DFT results

Task: estimate the r²SCAN result for tetragonal intermetallic YScMg₆ (P4/mmm, tetragonal).
Answer: volume 24.1 Å³ per atom

Task: estimate the r²SCAN+rVV10 result for monoclinic gold oxide AuO (C2/m, monoclinic).
Answer: volume 14.9 Å³ per atom

Task: estimate the r²SCAN result for orthorhombic RbMnAsO (Pmc2₁, orthorhombic).
Answer: volume 22.2 Å³ per atom

Q: What does r²SCAN give for cubic barium platinum germanide BaPt₃Ge₃ (Pm3̄n, cubic)?
A: The volume is 23.2 Å³ per atom.

Task: estimate the r²SCAN+rVV10 result for NaHBrCl (Cm).
Answer: volume 22.9 Å³ per atom

Task: estimate the r²SCAN result for monoclinic intermetallic Sr₃Ag₂Ga₄ (C2/m, monoclinic).
Answer: volume 25.4 Å³ per atom

Q: What does r²SCAN give for cubic palladium indium telluride PdInTe (F4̄3m, cubic)?
A: The volume is 24.0 Å³ per atom.

Task: estimate the r²SCAN result for tetragonal yttrium palladium aluminum germanide Y₂Pd₄AlGe₃ (P4̄m2, tetragonal).
Answer: volume 18.2 Å³ per atom

Task: estimate the r²SCAN+rVV10 result for monoclinic manganese hafnium telluride MnHfTe₄ (P2/m, monoclinic).
Answer: volume 28.9 Å³ per atom

Task: estimate the r²SCAN result for orthorhombic scandium nickel germanide ScNi₆Ge₆ (Immm, orthorhombic).
Answer: volume 13.2 Å³ per atom
As measured, ScNi6Ge6 (P6/mmm) has a volume of 13.41 Å³/atom (diffraction).

Q: What does r²SCAN give for 8H perovskite NaBa₄Ru₃O₁₂?
A: The volume is 14.0 Å³ per atom.
As measured, it has a volume of 13.99 Å³/atom (diffraction).

Task: estimate the r²SCAN result for MgCuAgAu (F-43m).
Answer: volume 15.8 Å³ per atom

Q: What does r²SCAN give for Cu2Ga3Al (P-4m2)?
A: The volume is 15.7 Å³ per atom.

Q: What does r²SCAN give for tetragonal intermetallic MgFePd₄Ga₂ (P4/mmm, tetragonal)?
A: The volume is 14.5 Å³ per atom.

Task: estimate the r²SCAN result for rhombohedral Li₆TeO₆ (lithium orthotellurate) (R3̄, rhombohedral).
Answer: volume 9.6 Å³ per atom
In the lab, it shows a volume of 9.69 Å³/atom (diffraction).

Q: What does r²SCAN give for orthorhombic potassium lithium neodymium fluoride K₅Li₂NdF₁₀ (Pnma, orthorhombic)?
A: The volume is 15.1 Å³ per atom.
Experiment gives it a volume of 15.40 Å³/atom (diffraction).

Task: estimate the r²SCAN result for rhombohedral intermetallic LaMg₂Ni₉ (R3̄m, rhombohedral).
Answer: volume 13.4 Å³ per atom

Task: estimate the r²SCAN result for monoclinic intermetallic Au₆Zn₂Al (C2/m, monoclinic).
Answer: volume 16.4 Å³ per atom

Task: estimate the r²SCAN result for tetragonal intermetallic MoPt (P4/mmm, tetragonal).
Answer: volume 15.2 Å³ per atom

Task: estimate the r²SCAN result for monoclinic (VO)₂(SeO₃)₃ (P2₁/c, monoclinic).
Answer: volume 13.8 Å³ per atom

Task: estimate the r²SCAN+U result for Mn5SnO8 (I-4m2).
Answer: volume 11.9 Å³ per atom

Task: estimate the r²SCAN+rVV10 result for Ba6As2NS (P21/c).
Answer: volume 34.2 Å³ per atom

Q: What does r²SCAN give for tetragonal ordered Ba₀.₁₈₇₅Sr₀.₀₆₂₅Ca₀.₇₅ (P4/mmm, tetragonal)?
A: The volume is 48.0 Å³ per atom.

Q: What does r²SCAN give for rhombohedral cesium potassium indium fluoride Cs₂KIn₃F₁₂ (R3̄m, rhombohedral)?
A: The volume is 19.3 Å³ per atom.

Q: What does r²SCAN give for tetragonal strontium rhodium indium nitride Sr₂RhInN (P4/mmm, tetragonal)?
A: The volume is 23.3 Å³ per atom.

Q: What does r²SCAN+rVV10 give for monoclinic rubidium promethium terbium telluride Rb₃PmTb₂Te₆ (C2/m, monoclinic)?
A: The volume is 37.4 Å³ per atom.

Task: estimate the r²SCAN result for tetragonal intermetallic ZrNb₂W (P4/mmm, tetragonal).
Answer: volume 18.6 Å³ per atom

Q: What does r²SCAN+rVV10 give for monoclinic cesium rubidium oxide CsRb₂O (C2/c, monoclinic)?
A: The volume is 47.2 Å³ per atom.

Q: What does r²SCAN give for LaYNi2P2 (P-3m1)?
A: The volume is 17.9 Å³ per atom.

Task: estimate the r²SCAN result for orthorhombic intermetallic SrZn₄ (Cmcm, orthorhombic).
Answer: volume 20.0 Å³ per atom

Task: estimate the r²SCAN+U result for Ca2TiMoO6 (P21/c).
Answer: volume 11.6 Å³ per atom

Q: What does r²SCAN+U give for tetragonal calcium manganese fluoride Ca₂MnF₆ (P4₂/mnm, tetragonal)?
A: The volume is 14.9 Å³ per atom.